Computed values

Within HSE06, AlAsS4 (#82) is found to have a lattice parameter along the a axis of 5.763 Å, a lattice constant c of 8.916 Å, a ρ of 2.581 g/cc, an average nearest-neighbor distance of 2.191 Å and an avg. distance from Al to its 4 NNs of 2.267 Å. Pb replacing Ir in Ti3IrO (#63) (1 in 6) was studied in r²SCAN, where its lattice parameter along the a axis equals 3.022 Å, its b lattice parameter equals 10.93 Å, its lattice constant c equals 8.314 Å, its mean distance between the dopant and its 8 nearest neighbours equals 2.798 Å and its ΔV_atom/V_atom equals 2.280 %. Within r²SCAN, Pb replacing Hg in stannite-type Cu2HgSiTe4 (1 in 4) is found to have a lattice parameter along the a axis of 6.235 Å, a lattice constant c of 11.76 Å, a mean distance between the dopant and its 4 nearest neighbours of 3.065 Å and a ΔV_atom/V_atom of 2.007 %. Zn replacing Ga (next to 6 Ga, 1 Pd and 7 Ru) in Ru5PdGa6 (#12) (1 in 12) was studied in r²SCAN, where its lattice parameter along the a axis equals 7.370 Å, its b lattice parameter equals 12.73 Å, its lattice constant c equals 4.252 Å, its mean distance between the dopant and its 14 nearest neighbours equals 2.777 Å and its ΔV_atom/V_atom equals -0.025 %. Within r²SCAN, Sr2ZnS3 (#62) is found to have a lattice parameter along the a axis of 8.482 Å, a b lattice parameter of 4.073 Å and a lattice constant c of 16.43 Å. Measurements on it find a = 8.458, b = 4.069, c = 16.401 Å (powder, on the paper's own axes). Pb5Cd2Se2Te5 (#8) was studied in r²SCAN, where its lattice parameter along the a axis equals 7.721 Å, its b lattice parameter equals 4.452 Å and its lattice constant c equals 25.60 Å. Within PBEsol, HfSiS (#129) is found to have a lattice parameter along the a axis of 3.504 Å, a lattice constant c of 7.938 Å, a ρ of 8.133 g/cc, an average nearest-neighbor distance of 2.579 Å and an avg. distance from S to its 5 NNs of 2.656 Å. As measured, it has a = 3.52, c = 8 Å (tetragonal PbFCl type). Within r2SCAN+rVV10, Hf3Te2 (#139) is found to have a lattice parameter along the a axis of 3.684 Å and a lattice constant c of 18.24 Å. In the lab, it shows a = 3.684, c = 17.901 Å (cell quoted from ICSD entry 75936).